In3Ga3As2Sb4 (space group Cm, #8); r2SCAN; lattice constant a: 14.45 Å; length of lattice vector b: 4.377 Å; c: 12.44 Å
MnCu2Ga (space group Fm-3m, #225), vanadium-for-manganese substitution, 1 in 8; PBEsol; lattice constant a: 5.850 Å; average distance from the impurity site to the 8 nearest atoms: 2.564 Å; relative change in volume per atom: 0.336 %
CuHg2BS4 (space group I-4, #82), aluminum-for-mercury substitution (Al_Hg) (site 1 of 2), 1 in 8; r2SCAN; lattice constant a: 5.556 Å; c: 9.856 Å; average distance from the impurity site to the 4 nearest atoms: 2.317 Å; relative change in volume per atom: -1.089 %
HfSnSe2Te2 (space group P-3m1, #164); r²SCAN+D3(BJ); lattice constant a: 3.897 Å; c: 12.95 Å
Ca2MgCu2 (space group P-3m1); r2SCAN; lattice constant a: 4.361 Å; c: 8.027 Å
Ti2VMoC4 (space group R3m, #160), aluminum-for-titanium substitution (Al_Ti) (site 1 of 2), 1 in 8; r2SCAN; lattice constant a: 3.027 Å; c: 29.75 Å; average distance from the impurity site to the 6 nearest atoms: 2.153 Å; relative change in volume per atom: -0.221 %
Al8P5Sb3 (space group Amm2, #38), sulfur-for-phosphorus substitution (S_P) (site 1 of 4), 1 in 20; r2SCAN; lattice constant a: 4.062 Å; length of lattice vector b: 8.127 Å; c: 22.80 Å; average distance from the impurity site to the 4 nearest atoms: 2.472 Å; relative change in volume per atom: -0.186 %
orthorhombic copper metagermanate, lead-for-germanium substitution (Pb_Ge), 1 in 8; r²SCAN+D3(BJ) (remark: not the ground state); lattice constant a: 8.149 Å; length of lattice vector b: 2.975 Å; c: 4.894 Å; average distance from the impurity site to the 4 nearest atoms: 2.060 Å; relative change in volume per atom: 1.088 %
B2 IrAl; r2SCAN; lattice constant a: 2.995 Å [experimental value: a = 2.983 Å (powder)]
palmierite-type Ba3Nb2O8, hafnium-for-barium substitution (Hf_Ba) (4-fold site), 1 in 6; r2SCAN; lattice constant a: 6.077 Å; c: 20.43 Å; average distance from the impurity site to the 4 nearest atoms: 2.062 Å; relative change in volume per atom: -3.864 %
NbMoSn4 (space group I4/mcm), Sb substituting for Sn, 1 in 16; r2SCAN; lattice constant a: 6.822 Å; c: 11.25 Å; average distance from the impurity site to the 13 nearest atoms: 3.264 Å; relative change in volume per atom: -0.105 %
HfWTi2O8, (100) film, about 10 Å thick ({100} on the underlying tetragonal axes); PBEsol; lattice constant a: 6.026 Å; length of lattice vector b: 6.717 Å; mean distance to the closest neighbouring atom: 1.903 Å; vertical height h between the lowest and highest atoms: 9.228 Å
CaF2-type platinum dialuminide, bismuth-for-platinum substitution (Bi_Pt), 1 in 16; r2SCAN; lattice constant a: 5.948 Å; average distance from the impurity site to the 8 nearest atoms: 2.868 Å; relative change in volume per atom: 2.247 %
RbAu2PSe4 (space group I222); r2SCAN; lattice constant a: 6.433 Å; length of lattice vector b: 8.328 Å; c: 8.867 Å
SnTeS4, ultrathin sheet; r2SCAN; lattice constant a: 3.735 Å; length of lattice vector b: 6.514 Å; vertical height h between the lowest and highest atoms: 3.034 Å
Nb2PN (space group P6_3/mmc, #194), selenium-for-phosphorus substitution (Se_P), 12.5% Se; PBEsol; lattice constant a: 3.260 Å; c: 11.49 Å; average distance from the impurity site to the 6 nearest atoms: 2.671 Å; relative change in volume per atom: 1.126 %
zirconium(IV) molybdate (ZrMo2O8) (space group C2/m, #12); r²SCAN+rVV10; lattice constant a: 9.713 Å; length of lattice vector b: 6.023 Å; c: 5.387 Å
CoNi2Cu2 (space group P-3m1, #164), palladium-for-cobalt substitution (Pd_Co), 1 in 7; r2SCAN; lattice constant a: 2.492 Å; c: 10.27 Å; average distance from the impurity site to the 12 nearest atoms: 2.533 Å; relative change in volume per atom: 1.288 %
PdAu2Zn6 (space group C2/m, #12); r2SCAN; lattice constant a: 8.985 Å; length of lattice vector b: 3.760 Å; c: 8.365 Å; density: 11.21 g/cm^3; mean distance to the closest neighbouring atom: 2.660 Å; β (conventional cell): 110.6 degrees
Sr3In2As4 (space group C2/m, #12); r2SCAN; lattice constant a: 14.73 Å; length of lattice vector b: 4.383 Å; c: 11.21 Å
Mg14CuAl (space group P-6m2, #187); r2SCAN; lattice constant a: 6.224 Å; c: 10.03 Å
In2Ga2P3Sb (space group Pm), As substituting for Sb, 1 in 4; r2SCAN; lattice constant a: 7.133 Å; length of lattice vector b: 4.095 Å; c: 7.181 Å; average distance from the impurity site to the 4 nearest atoms: 2.527 Å; relative change in volume per atom: -1.619 %
CuIrS2 (space group P2_1/m, #11); PBEsol; lattice constant a: 6.170 Å; length of lattice vector b: 3.559 Å; c: 6.836 Å; density: 7.424 g/cm^3; mean distance to the closest neighbouring atom: 2.194 Å; β (conventional cell): 107.6 degrees
Ti2PtPdIn2 (space group P-6m2, #187), lead-for-indium substitution (Pb_In) (next to 3 Pd, 2 Pt and 6 Ti), 1 in 12; r2SCAN; lattice constant a: 4.635 Å; c: 5.605 Å; average distance from the impurity site to the 11 nearest atoms: 2.923 Å; relative change in volume per atom: 0.664 %